First-principles data

* BaPdTl3 (I4mm): r²SCAN bulk modulus K 46 GPa
* alpha-O4Sr2V: r²SCAN crystal density 5.27 g cm⁻³, energy above the convex hull of competing phases -8 meV/atom, cohesive energy 5.85 eV/atom, DOS at the Fermi level 0.26 per eV per atom
* Ga2In3Sr3 (Cmcm): r²SCAN average volume per atom 28.9 Å3/atom
* Ag2PbSSe2 (Cmc21): r2SCAN+rVV10 average volume per atom 27.1 Å3/atom
* F2SSr2 (P-3m1): r2SCAN+U, at the ground state's structure predicted Ce³⁺ 5d level position below the host CBM 0.83 eV
* CaNb2O6 (P21/c), (011) surface: r²SCAN specific surface energy 0.96 J m⁻²
* O7Sr2Ta2 (Cmcm): HSE06 average volume per atom 14.0 Å3/atom; vs experiment: O7Sr2Ta2 (Cmc21): volume = 13.84 Å³/atom (diffraction)
* CeIn6Pt2Sn (I4/mmm), (116) surface: RPBE specific surface energy 0.62 J m⁻²